Task: estimate the DFT-PBE result for CoPd (R-3m).
Answer: V/N 13.4 Å3/atom

Q: What does DFT-PBEsol give for Ta3NbV2N6 (P321)?
A: The V/N is 10.5 Å3/atom.

Task: estimate the MACE-MPA-0+D3(BJ) (machine-learned potential) result for In4Te2SeS (Pm).
Answer: V/N 32.3 Å3/atom

Q: What does PET-OMat-S (machine-learned potential) give for PtAu (P4/mmm)?
A: The V/N is 16.7 Å3/atom.

Q: What does Stillinger-Weber (force field) give for CdHgTe2 (P3m1)?
A: The V/N is 33.8 Å3/atom.

Task: estimate the DFT-PBE result for NbV (Pm-3m).
Answer: V/N 15.8 Å3/atom

As measured, InS (Pnnm) has a volume of 23.29 Å³/atom (diffraction).
Task: estimate the PBE+D3(BJ) result for InS (P63/mmc).
Answer: V/N 26.3 Å3/atom

Q: What does DFT-PBEsol give for thorium dodecaboride (Fm-3m)?
A: The V/N is 8.3 Å3/atom.

Task: estimate the PBE+D3(BJ) result for 2H-SnS2 (P-3m1).
Answer: V/N 22.5 Å3/atom

Q: What does SevenNet-l3i5 (machine-learned potential) give for RuCoAl2 (P4/mmm)?
A: The V/N is 12.7 Å3/atom.

Task: estimate the PBE+D3(BJ) result for Au3Cu3In2Sn (P3m1).
Answer: V/N 18.3 Å3/atom

Q: What does rigid-ion Morse (force field) give for SnGeSi2O8 (Pm)?
A: The V/N is 9.5 Å3/atom.

Task: estimate the DFT-PBEsol result for GaAlSb2 (P3m1).
Answer: V/N 28.9 Å3/atom

Task: estimate the DFT-PBEsol result for W2Cr5 (C2/m).
Answer: V/N 12.6 Å3/atom

Q: What does rVV10 give for WMoO6 (Pm)?
A: The V/N is 12.9 Å3/atom.

Task: estimate the MACE-MPA-0+D3(BJ) (machine-learned potential) result for Hg4ZnTe5 (I-4m2).
Answer: V/N 33.9 Å3/atom

Q: What does rev-vdW-DF2 give for HfNbS4 (P2/m)?
A: The V/N is 20.4 Å3/atom.

Q: What does PBE+D3(BJ) give for Zn2TeS (P-4m2)?
A: The V/N is 23.5 Å3/atom.

In experiments on LuBa2Cu3O6 (P4/mmm), the volume is 14.55 Å³/atom (diffraction).
Q: What does SevenNet-0 (machine-learned potential) give for LuBa2Cu3O6 (P4/mmm)?
A: The V/N is 15.0 Å3/atom.

In the lab, NbSn2 (Fddd) shows a volume of 22.12 Å³/atom (diffraction).
Task: estimate the PET-MAD-S 1.6 (machine-learned potential) result for NbSn2 (Fddd).
Answer: V/N 22.4 Å3/atom

Task: estimate the DFT-PBEsol result for ZrMoIr2Si2 (Pmc21).
Answer: V/N 14.8 Å3/atom

Q: What does DFT-PBE give for InAl2GaSb4 (Pmm2)?
A: The V/N is 31.6 Å3/atom.

In the lab, Sb2S3 (Pnma) shows a volume of 24.37 Å³/atom (diffraction).
Q: What does PBE+D3(BJ) give for diantimony trisulfide (Pnma)?
A: The V/N is 23.4 Å3/atom.

Task: estimate the DFT-PBEsol result for K6MnCl8 (Fm-3m).
Answer: V/N 31.0 Å3/atom